DFT results

We ran PBE+D3(BJ) on ordered MoS1.25Se0.75 [Pm] (-2.4% biaxial strain parallel to (001), zero out-of-plane strain) and found that its elastic strain energy is 18.63 meV per atom and its mean biaxial stress (tension positive) is -6.904 GPa.
We ran SevenNet-l3i5+D3(BJ) (machine-learned potential) on C3O8Sn [C2] and found that its shear modulus (VRH average) is 52.49 GPa and its isotropic Young's modulus in the Voigt–Reuss–Hill (VRH) scheme is 133.3 GPa.
When ordered Mg0.5Cd0.5PbO2 [I4mm] is calculated with LDA (remark: doubtful: it includes the strain energy of another functional's geometry), the ΔE_f is -1.49 eV/atom.
When C3Ge5 [P3m1] is calculated with GFN1-xTB (tight binding), the atomic volume is 16.0 Å³ per atom.
When HfN [P63/mmc] (-3% biaxial strain in the (0001) plane) is calculated with PBE, the a-axis lattice constant is 3.056 Å, the c lattice constant is 5.527 Å, the ρ is 14.30 g/cc, the mean NN distance is 2.241 Å, the shortest Hf–X distance (X in the first shell) is 2.241 Å and the longest Hf bond length in the first coordination shell is 2.241 Å. Experimentally, unstrained HfN (Fm-3m) has a density of 13.8 g/cm³.
When SrGa2 [P6/mmm] (+1.6% uniaxial strain along [1-100], other dimensions held) is calculated with PBEsol (remark: without LO-TO splitting), the maximum zone-center phonon frequency (no LO-TO splitting) is 221 cm⁻¹.
We ran r2SCAN on ordered K0.5Na1.5Ga3 [I4mm] (at a pressure of 1.5 GPa) and found that its a-axis lattice constant is 5.895 Å, its c lattice constant is 13.34 Å, its ρ is 3.773 g/cc, its mean NN distance is 2.733 Å, its shortest Na–X distance (X in the first shell) is 3.002 Å and its longest Na bond length in the first coordination shell is 3.616 Å.
We ran rSCAN on ordered PtS0.5Se0.5Te [P3m1] and found that its density of electronic states g(E) within roughly 0.2 eV on either side of the Fermi level is 0.262 states/eV per atom.
When ordered ScGa0.5Al0.5O3 [R3] is calculated with r2SCAN, the ρ is 4.517 g/cc, the mean NN distance is 1.946 Å, the a-axis lattice constant is 5.106 Å, the c lattice constant is 13.80 Å and the average nearest-neighbor distance at the 6-coordinate Ga site is 2.014 Å.
We ran LDA on AsMn [P63/mmc] and found that its atomic volume is 13.9 Å³ per atom. In the lab, AsMn (Pnma) shows a volume of 16.73 Å³/atom (diffraction).
We ran PBEsol+D3(BJ) on LaLuO3 [P21/m] and found that its ΔE_f is -3.74 eV/atom.
We ran GFN1-xTB (tight binding) on AlB5N6 [Cm] and found that its atomic volume is 6.8 Å³ per atom.
When AgO4I [I-42m] is calculated with PBE+D3, the atomic volume is 16.7 Å³ per atom. As measured, AgO4I (I41/a) has a volume of 14.51 Å³/atom (diffraction).
When Ba2FeNbO6 [P4/mmm] is calculated with PBE (remark: not the ground state), the ΔE_f is -2.61 eV/atom.
We ran PBEsol on PtRuNi2Si4 [Pm] and found that its density of electronic states g(E) within roughly 0.2 eV on either side of the Fermi level is 0.242 states/eV per atom.
We ran PBE on AgBiV4O12 [P-1] (+3% uniaxial strain along [010]) and found that its longest V bond length in the first coordination shell is 1.998 Å and its average strain perpendicular to the loading direction is -1.217 %.
When Au2Y [I4/mmm] is calculated with MS2, the density of electronic states g(E) within roughly 0.2 eV on either side of the Fermi level is 0.358 states/eV per atom and the mean magnitude of the group velocity on the Fermi surface is 6.436 10⁵ m/s.
When ordered Zr0.8Hf0.2O2 [Immm] is calculated with SevenNet-l3i5 (machine-learned potential) (remark: without LO-TO splitting), the maximum zone-center phonon frequency (no LO-TO splitting) is 636 cm⁻¹.
When Mo4NbTi [P2/m] (at a pressure of 6 GPa) is calculated with PBE, the atomic volume is 15.7 Å³ per atom.
We ran PBE on Al2HfO6Sr [P-3m1] and found that its ΔE_f is -2.96 eV/atom.
When ordered W0.25Mo0.75SeTe [P3m1] is calculated with r2SCAN+rVV10 (remark: doubtful: it includes the strain energy of another functional's geometry), the ΔE_f is -0.44 eV/atom.
We ran EAM (force field) on Ag3Al2Ni3 [Pmm2] ((001)-plane biaxial strain: -1%) and found that its elastic strain energy is 1.356 meV per atom and its mean biaxial stress (tension positive) is -1.442 GPa.
We ran r2SCAN on rutile O2Ru ((001)-plane biaxial strain: +2%) and found that its density of electronic states g(E) within roughly 0.2 eV on either side of the Fermi level is 0.557 states/eV per atom.
We ran PBE on O3W [Cmcm] (remark: without LO-TO splitting) and found that its maximum zone-center phonon frequency (no LO-TO splitting) is 968 cm⁻¹.
When vacancy-ordered double perovskite Cl6Cs2Te [Fm-3m] is calculated with GW (G0W0@PBE), the calculated energy gap is 4.22 eV. Experimentally, it has an optical gap of 2.51 eV (powder, optical absorption edge).
When ordered In0.5Al1.5O3 [R32] ((0001)-plane biaxial strain: +2%) is calculated with PBEsol, the a-axis lattice constant is 5.059 Å, the c lattice constant is 26.47 Å, the ρ is 4.956 g/cc, the mean NN distance is 1.918 Å, the shortest In–X distance (X in the first shell) is 2.099 Å and the longest In bond length in the first coordination shell is 2.258 Å.
When Ga2AsSb [Pmn21] is calculated with PBEsol, the atomic volume is 25.5 Å³ per atom.
We ran GFN1-xTB (tight binding) on Sn [I4/mmm] and found that its atomic volume is 36.2 Å³ per atom. As measured, Sn (I41/amd) has a volume of 27.05 Å³/atom (diffraction).
We ran PBEsol on a sheet of HfZrSe2Te2 (+3% biaxial strain in its plane) and found that its calculated energy gap is 0.00 eV.
When Cd2Sb2Sr [P-3m1] is calculated with PBE, the atomic volume is 31.5 Å³ per atom. In experiments on it, the volume is 30.04 Å³/atom (diffraction).
We ran PBE on HfZr3O8 [Pmm2] and found that its a-axis lattice constant is 3.617 Å, its cell length b is 7.233 Å, its c lattice constant is 5.278 Å, its ρ is 6.976 g/cc and its mean NN distance is 2.075 Å.
We ran PBE on Al2C3N3V8 [P3m1] and found that its calculated energy gap is 0.00 eV.